Computed values

(110)-oriented SnS surface in Pnma, film 3.8 angstroms in thickness by HSE06@PBE -> electron affinity 4.01 eV [measured: SnS (Pnma): electron affinity = 3.65 eV (single crystal, 300 K, XPS and IPES)]
Ba3SrNb2O9 in P-3m1, Ta_Nb center, on 1 of 4 sublattice sites by PBE -> lattice parameter a 5.986 Å, unit-cell parameter c 7.787 Å, average nearest-neighbor distance at the 3-coordinate dopant site 1.916 Å, change in average atomic volume -0.124 %
(0001)-oriented α-quartz GeO2 surface in P3121, film 9.6 angstroms in thickness by r2SCAN -> electron affinity 4.63 eV
TaNb2C3 in Immm by vdW-DF-cx (remark: doubtful: it includes the strain energy of another functional's geometry) -> E_f -0.68 eV per atom
NbMnB2 in Amm2, (010) surface, 9.6 Å film by PBE -> electron work function 4.28 eV
(100)-oriented YCo2Ge2 surface in I4/mmm, film 5.9 angstroms in thickness by PBEsol -> avg. NN distance rNN 2.401 Å, z_max − z_min of the slab's atomic positions 4.142 Å, shortest interatomic distance 2.220 Å
Ta2O5 in Pmmn, (010) surface, 13.0 Å film by PBE0@PBE (remark: doubtful: the cell's symmetry or starting geometry may have kept it from a lower structure) -> electron affinity 3.74 eV [measured: Ta2O5 (phase not stated): electron affinity = 3.3 eV]
ordered ZnS0.4Te0.6 in R3m by PBE0 -> theoretical direct gap Eg,dir 1.956 eV
chalcopyrite LiInTe2 in I-42d, (110) surface, 9.2 Å film by PBEsol -> electron affinity 3.93 eV
rock-salt AgCl in Fm-3m, Na substituting for Ag, 1 in 16 by PBE -> lattice parameter a 5.611 Å, average nearest-neighbor distance at the 6-coordinate dopant site 2.831 Å, change in average atomic volume 0.282 %
Si2CGe in Pmm2, Sb_Si center (next to 2 Ge and 2 Si), on 1 of 16 sublattice sites by PBE -> lattice parameter a 3.497 Å, b 3.623 Å, unit-cell parameter c 5.133 Å, average nearest-neighbor distance at the 4-coordinate dopant site 2.525 Å, change in average atomic volume 2.253 %
TiHf2NbO8 in C2/m, neutral O vacancy (next to 1 Hf, 1 Nb and 1 Ti), 36-atom cell, from the pure elements by r2SCAN (remark: doubtful: it includes the strain energy of another functional's geometry) -> defect formation energy 5.99 eV
Pb3GeSe4, sheet by vdW-DF-cx (remark: doubtful) -> valence band maximum below the vacuum level 4.36 eV
SnScSbTe4, neutral V_Te center (next to 3 Sb) in a sheet, 28-atom simulation cell by LDA (remark: doubtful) -> electron work function 4.43 eV
(0001)-oriented hexagonal close-packed Zn surface, film 12.0 angstroms in thickness by PBEsol -> electron work function 4.15 eV [measured: work function = 4.26 eV ((0001) face, photoelectric)]
vacancy-ordered double perovskite Cs2TeBr6 by HSE06@PBE -> theoretical band gap Eg 2.81 eV [measured: optical gap = 2.68 eV (powder, UV-visible absorption)]
Li4AgCl5 in I4/mmm by PET-MAD-S 1.6 (machine-learned potential) -> E_f -1.78 eV per atom
TiTaAl4 in Imma, Sn_Al center (site 2 of 4), on 1 of 16 sublattice sites by PBE -> substitution energy 1.22 eV
WMo2ReS8 in Imm2, N_S center (site 4 of 4), 6.25% N-doped by GFN1-xTB (tight binding) (remark: doubtful: it relaxed to a cell whose proportions differ from the given one's by over 8%) -> density of states within about 0.4 eV of the Fermi energy 0.185 states/eV per atom
Co2NiSi6 in I4/mmm by PBEsol -> V/N 12.6 Å³ per atom
SnPtSe4 in P2/m, sheet, thickness of 2 layers by PBE+D3(BJ) -> electron affinity 4.64 eV
(11-20)-oriented KCrS2 surface in R-3m, film 3.6 angstroms in thickness by r2SCAN -> electron work function 3.46 eV
(100)-oriented ordered Cd0.2Zn0.8Se surface in I-4m2, film 8.1 angstroms in thickness by CHGNet 0.3.0 (machine-learned potential) -> surface energy γ 0.22 J/m²
alpha-quartz BeF2, O_F center, 16.7% O-doped by PBE0@PBE -> theoretical largest eigenvalue gap in the neighborhood of the Fermi level 5.134 eV, theoretical E_LUMO − E_HOMO 4.584 eV, total magnetic moment per cell 1 μ_B, maximum site-projected spin moment 0.516 μ_B